Calculated properties

DFT (PBE) gives LuSc₃Ga₂Al₂O₁₂ in R3, No. 146 (+2.4% strain applied along the [0001] axis) a lattice parameter a of 5.179 Å, a c-axis lattice parameter of 28.01 Å, a mass per unit volume of 5.323 g cm⁻³, a nearest-neighbor distance averaged over all atoms of 1.961 Å, a shortest Al–neighbor distance in the first coordination shell of 1.878 Å and a largest Al–ligand distance in the first coordination shell of 2.037 Å.
DFT (r2SCAN) gives Si₈C₇Ge in Pm, No. 6 a N(E) within ~0.4 eV of E_F of 0.064 states/eV per atom.
DFT (PBEsol) predicts that Ta2GaAl in Pmmm (-0.75% biaxial strain in the (001) plane) has a cell volume per atom of 16.1 Å^3/atom.
PET-MAD-S 1.6+D3(BJ) (machine-learned potential) predicts that Sb₂Te₃ in R3̄m, No. 166 (+0.5% equibiaxial strain in (0001)) has a ΔE vs. the undeformed cell of 0.301 meV atom⁻¹ and a ⟨σ_∥⟩ (tension positive) of 0.286 GPa.
r²SCAN+D3(BJ) predicts that LaB₆ in Pm3̄m, No. 221 (at a pressure of 5 GPa) has a calculated E_gap of 0.00 eV.
SCAN predicts that CuZn in P4/mmm, No. 123 (remark: doubtful: it includes the strain energy of another functional's geometry) has a formation enthalpy of -0.10 eV per atom. As measured, CuZn (β′, Pm-3m) has a formation enthalpy of -23.45 kJ/mol (298 K).
PW91 gives PbHfO₂S in P4/mmm, No. 123 a calculated E_gap of 1.45 eV.
DFT (PBE) gives WMoO₆ in P4mm, No. 99 (+1% equibiaxial strain in (001)) a ΔE vs. the undeformed cell of 3.358 meV atom⁻¹ and a ⟨σ_∥⟩ (tension positive) of 3.898 GPa.
PBE+D3(BJ)-ATM predicts that WC-type NbN has a B_0 of 329 GPa. Experimentally, NbN (hexagonal epsilon-NbN, P63/mmc) has a bulk modulus of 373.3 GPa (ceramic, 300 K, ultrasonic interferometry).
DFT (PBE) predicts that MnFe₃ in C2/m, No. 12 (+1% equibiaxial strain in (001)) (remark: doubtful) has a cell volume per atom of 11.2 Å^3/atom.
PET-OMat-S (machine-learned potential) predicts that Co₂AgCu₂ in R3̄m, No. 166 has a C44 of 37.19 GPa, a Hill-averaged Poisson ratio of 0.342, a longitudinal acoustic velocity (polycrystalline average) of 4.772 km s⁻¹, an aggregate shear-wave velocity V_S of 2.337 km s⁻¹ and a Debye temperature from elastic constants of 334.6 K.
DFT (PBE) predicts that ScN in Fm3̄m, No. 225 (lattice fixed to that of TbN) has a Hill-averaged Poisson ratio of 0.155.